Simulation summary

Sn2GeSiO8 (space group Cmm2) ((010) in-plane biaxial strain of -1.5%) was studied in DFT (PBEsol), where its V/N equals 10.1 Å3/atom. Within WC, Ru5Co (space group P-3m1) is found to have an average DOS within approximately ±0.4 eV of the Fermi level of 0.977 states/eV per atom, a spin polarization around the Fermi energy of -4.71 % and a highest spin magnetic moment among all atomic sites of 1.202 μB. CaGe6N8 (space group Imm2) was studied in r2SCAN meta-GGA, where its theoretical Eg equals 3.43 eV. SiSe2 (space group Ibam) (under 8 GPa pressure) was studied in PBE+D3(BJ), where its a-axis length equals 4.825 Å, its lattice parameter b equals 9.542 Å, its unit-cell edge length c equals 5.452 Å, its volumetric mass density equals 4.923 g/cc, its mean nearest-neighbor separation equals 2.267 Å and its average Se-site bond length (2 nearest neighbors) equals 2.267 Å. In the lab, SiSe2 (phase not stated) at ambient pressure shows a density of 3.665 g/cm³. Within vdW-DF-C09, ZrTiO4 (space group Cmmm) is found to have a hole eff. mass (directional harmonic avg.) of 1.849 mₑ. Within DFT (PBEsol), HfZrO4 (space group P-4m2) (sheared by +4.5% between the [001] and [110] axes) (remark: without LO-TO splitting) is found to have a top zone-centre optical mode of 658 cm-1. TiSiO4 (space group F-43m) was studied in RPBE, where its V/N equals 21.3 Å3/atom. rutile TiO2 was studied in GW (G0W0 from PBE), where its theoretical Eg equals 3.09 eV. When TiO2 (P42/mnm) is measured, the band gap is 3.0 eV (rutile, direct). Within HSE06 hybrid DFT, C (space group R-3m) (under uniaxial strain of +1% in the [1-100] direction) is found to have a theoretical Eg of 0.00 eV. When unstrained C (phase not stated) is measured, the band gap is 5.3 eV. MnMg2S3 (space group I-4m2) was studied in HSE06 hybrid DFT, where its highest spin magnetic moment among all atomic sites equals 4.172 μB. Within DFT (PBE), CuAl3 (space group Pm-3m) is found to have a ΔHf of -0.05 eV/atom. Within SevenNet-0 (machine-learned potential), TaRuSi (space group Ima2) ((001) in-plane biaxial strain of -1%) is found to have a ΔE vs. the undeformed cell of 1.957 meV atom⁻¹ and an average of the two in-plane principal stresses (tension taken as positive) of -2.112 GPa. Within r2SCAN meta-GGA, MgZnO2 (space group C2/m) (under 7.5 GPa pressure) is found to have a distance from Zn to its farthest first-shell neighbor of 2.109 Å and a change in cell volume of -3.795 %. Within r2SCAN meta-GGA, NbCo (space group Pm-3m) is found to have an average DOS within approximately ±0.2 eV of the Fermi level of 0.395 states/eV per atom, a mean Fermi velocity ⟨vF⟩ of 5.343 10⁵ m/s, a spin polarization around the Fermi energy of 28.22 % and a highest spin magnetic moment among all atomic sites of 1.700 μB. GeSb2Te4 (space group R-3m) was studied in r2SCAN meta-GGA (remark: doubtful), where its average DOS within approximately ±0.2 eV of the Fermi level equals 0.306 states/eV per atom. Within DFT (PBEsol), ScGaAlN3 (space group P3m1) is found to have a volumetric mass density of 4.237 g/cc, a mean nearest-neighbor separation of 1.949 Å, an a-axis length of 3.225 Å, a unit-cell edge length c of 7.992 Å and an average Sc-site bond length (4 nearest neighbors) of 2.047 Å. ZnO (space group P6_3/mmc) was studied in GW (G0W0 from PBE), where its theoretical Eg equals 1.76 eV. In the lab, ZnO (hexagonal) shows a band gap of 3.2 eV (300 K, direct). V2MnRu (space group P4/mmm) was studied in SevenNet-l3i5 (machine-learned potential), where its G_Hill equals 73.97 GPa, its isotropic Young's modulus in the Voigt–Reuss–Hill (VRH) scheme equals 205.3 GPa, its elastic tensor component C11 equals 405.4 GPa, its elastic tensor component C12 equals 241.5 GPa, its elastic tensor component C13 equals 254.6 GPa and its elastic tensor component C33 equals 424.9 GPa. Within PET-OMat-S (machine-learned potential), HfTiW2Si4 (space group Pm) is found to have a minimum optical phonon frequency ω_min at the Γ point (imaginary modes negative) of 116.3 cm-1. Ge5Si6C5 (space group Cm) (under 8 GPa pressure) was studied in r2SCAN meta-GGA, where its average DOS within approximately ±0.4 eV of the Fermi level equals 0.119 states/eV per atom. Within DFT (PBEsol), rock-salt VC (space group Fm-3m) is found to have a V/N of 8.7 Å3/atom. Experimentally, it has a volume of 9.14 Å³/atom (diffraction). Within HSE06@PBE, SrSnO2 (space group P4mm) is found to have a theoretical Eg of 1.52 eV. Within DFT-LDA, Ba2ZrSnO6 (space group P4/mmm) (remark: doubtful) is found to have a hole eff. mass (directional harmonic avg.) of 1.074 mₑ. A 2D sheet of Ga6Te3Se2S (+1.5% uniaxial strain along the shortest lattice vector) was studied in PET-MAD-S 1.6 (machine-learned potential), where its ΔE vs. the undeformed cell equals 1.441 meV atom⁻¹ and its uniaxial stress (tension positive) equals 0.928 N/m.